Simulation summary

| crystal | symmetry | case | method | remark | result | experiment |
|---|---|---|---|---|---|---|
| trigonal ZrHf2S2Se4 | #164 | - | r²SCAN+rVV10 | - | mean electron mass 0.51 m_e | - |
| hcp Ir | P63/mmc | +3.6% biaxial strain in the (11-20) plane | r2SCAN meta-GGA | - | strain normal to the (11-20) plane -2.197 % | - |
| tetragonal Li7O2Cl3 | #139 | - | PET-OMat-S (machine-learned potential) | - | volume 13 Å³/atom | - |
| BaSrZn2Sn2 | P-3m1 | - | r2SCAN meta-GGA | without LO-TO splitting | top optical phonon 181 cm-1 | - |
| ThCr2Si2-type LaCo2P2 | - | at 6 GPa | HSE06 hybrid DFT | - | calculated band gap 0.0 eV | LaCo2P2 (I4/mmm) at ambient pressure: band gap = 0 eV (a metal, no gap) |
| Ta2O5 | C2/m | at 3 GPa | HSE06 hybrid DFT | - | calculated band gap 3.6 eV | Ta2O5 (phase not stated) at ambient pressure: band gap = 3.9 eV |
| trigonal MgCdHg4Te6 (magnesium cadmium mercury telluride) | #156 | +1.5% biaxial strain in the (0001) plane | GAM | - | volume 39 Å³/atom | - |
| tetragonal HfW intermetallic | #129 | - | optB88-vdW | - | density of states within about 0.2 eV of the Fermi level 1.273 states/eV per atom; mean Fermi velocity 3.285 10⁵ m/s | - |
| In3BP4 | P-4m2 | - | vdW-DF | doubtful | mean electron mass 0.27 m_e | - |
| tetragonal Zr3Sc3Ru2Pd4 intermetallic | #139 | +1.6% biaxial strain in the (110) plane | TM | - | density of states within about 0.4 eV of the Fermi level 0.700 states/eV per atom | - |
| CdZnPb2Bi4 | I-4 | - | DFT-LDA | - | energy of formation 0.2 eV/atom | - |
| MgY3C | Pm-3m | +2% uniaxial strain along [110] | r2SCAN meta-GGA | - | density 4.002 g/cm³; mean distance to the nearest neighbour 2.703 Å; shortest distance from Y to its first shell of neighbours 2.475 Å; longest distance from Y to its first shell of neighbours 2.521 Å; mean transverse strain -0.495 % | - |
| Cd2Mg2S3Se | Pmm2 | - | r2SCAN meta-GGA | - | lattice constant a 4.133 Å; lattice constant b 4.142 Å; lattice constant c 11.60 Å; density 3.751 g/cm³; mean distance to the nearest neighbour 2.495 Å; shortest distance from Se to its first shell of neighbours 2.555 Å | - |
| Hf2SnNbSe8 | P3m1 | - | vdW-DF-cx | - | calculated band gap 0.0 eV | - |
| chalcostibite copper antimony disulphide | - | - | PET-OMat-S (machine-learned potential) | - | mean lattice thermal conductivity at 300 K 2.466 W/(m K); mean lattice thermal conductivity at 300 K with a single isotope of each element 2.473 W/(m K) | thermal conductivity = 1.5 W/(m K) (300 K) |
| orthorhombic Sr3PbO4 (strontium lead oxide) | #38 | - | r²SCAN+rVV10+SOC | - | volume 17 Å³/atom | - |